Simulation summary

compound, symmetry, system, theory, remark, highest-frequency Γ mode without LO–TO splitting [cm⁻¹], experimental value
tetragonal ScTiAg4Al2, P4/mmm, -, PET-OMat-S (machine-learned potential), without LO-TO splitting, 254, -
rhombohedral Y2SSe2, R-3m, lattice fixed to that of Bi2SSe2, r2SCAN+D3(BJ), without LO-TO splitting, 263, -
tetragonal Cs3AuI2, I4/mmm, lattice fixed to that of Rb3AuI2, r2SCAN meta-GGA, without LO-TO splitting, 96, -
trigonal Ba2Mg2O2SeTe, P3m1, -, SevenNet-0 (machine-learned potential), without LO-TO splitting, 589, -
cubic TiPd7, Fm-3m, (001)-plane biaxial strain: -1.5%, r2SCAN meta-GGA, without LO-TO splitting, 240, -
cubic Zr3MnO, Pm-3m, -1% axial strain in the [110] direction, CHGNet 0.3.0 (machine-learned potential), without LO-TO splitting, 478, -
rhombohedral TiGe3C4, R3m, -, GFN1-xTB (tight binding), without LO-TO splitting, 738, -
Ba3BeN2O, P4/mmm, -, DFT (PBEsol), without LO-TO splitting, 1183, -
zinc blende MgSe, F-43m, (111)-plane biaxial strain: +1.5%, HSE06 hybrid DFT, without LO-TO splitting, 266, -
orthorhombic Nb3Al5, Cmmm, -, PET-OMAD-S (machine-learned potential), without LO-TO splitting, 336, -
tetragonal Cs2KMoBrF5, I4mm, (001)-plane biaxial strain: +3%, HSE06 hybrid DFT, without LO-TO splitting, 475, -
monoclinic La2CoRh2Ni, C2/m, -0.8% axial strain in the [010] direction, MACE-MPA-0 (machine-learned potential), without LO-TO splitting, 210, -
tetragonal TaP, I41md, -3.6% axial strain in the [001] direction, optB88-vdW, without LO-TO splitting, 416, "unstrained TaP (non-centrosymmetric body-centred tetragonal (NbAs type), I41md): highest zone-centre phonon 410.9 cm⁻¹ (single crystal, 300 K, polarized micro-Raman)"
Mn2InGa, P4/mmm, on the lattice of Ti2InGa, DFT (PBEsol), without LO-TO splitting, 185, -
trigonal MoRuIrO6, P3m1, (0001)-plane biaxial strain: -0.5%, r2SCAN meta-GGA, without LO-TO splitting, 623, -
tetragonal Ti3Zn2Ga, P4/mmm, -, HSE06 hybrid DFT, without LO-TO splitting, 251, -
orthorhombic InAlAsSb, Pmm2, -, r2SCAN meta-GGA, without LO-TO splitting, 340, -
triclinic BaAg2SiS3Se, P1, -, r2SCAN meta-GGA, without LO-TO splitting, 510, -
NaLiTe, P4/nmm, -, DFT-LDA, without LO-TO splitting, 374, -
rhombohedral Zn2ZrTiO6, R3, -, HSE06 hybrid DFT, without LO-TO splitting, 772, -
cubic HfRuRhGa, F-43m, (001)-plane biaxial strain: +4.5%, DFT (PBEsol), without LO-TO splitting, 219, -
tetragonal Pb6CdTe7, I4/mmm, -, GFN1-xTB (tight binding), without LO-TO splitting, 150, -
tetragonal TaIr2Ga, P4/mmm, -, PET-OMat-S (machine-learned potential), without LO-TO splitting, 227, -
trigonal SiGe, P3m1, under 6 GPa pressure, DFT (PBEsol), without LO-TO splitting, 433, "Si0.5Ge0.5 (diamond-type random alloy, Fd-3m): highest zone-centre phonon 490 cm⁻¹ (film, 300 K, Raman scattering)"
cubic BiTe, Fm-3m, lattice fixed to that of InTe, r2SCAN meta-GGA, without LO-TO splitting, 132, "BiTe (P-3m1): highest zone-centre phonon 128 cm⁻¹ (film, Raman at room temperature)"
trigonal MgCdZn2S4, P3m1, -, PET-OMat-S+D3(BJ) (machine-learned potential), without LO-TO splitting, 387, -
rhombohedral KLi2As, R3m, -, PET-OMat-S (machine-learned potential), without LO-TO splitting, 426, -
monoclinic Pb3Hg2Se3Te2, Cm, lattice fixed to that of Cd3Hg2Se3Te2, DFT (PBEsol), without LO-TO splitting, 182, -
tetragonal Zn2SnGeP4, I-4, -, r2SCAN meta-GGA, without LO-TO splitting, 375, -
Ba2N2F, C2/c, -2% biaxial strain in the (001) plane, DFT (PBEsol), without LO-TO splitting, 1345, -
tetragonal CoPdCu2N, P4/mmm, (001)-plane biaxial strain: -1.5%, DFT (PBEsol), without LO-TO splitting, 631, -
rhombohedral In3Al2AsSb4, R3m, "under biaxial strain of +2% in the (10-10) plane, other dimensions fixed", r2SCAN meta-GGA, without LO-TO splitting, 335, -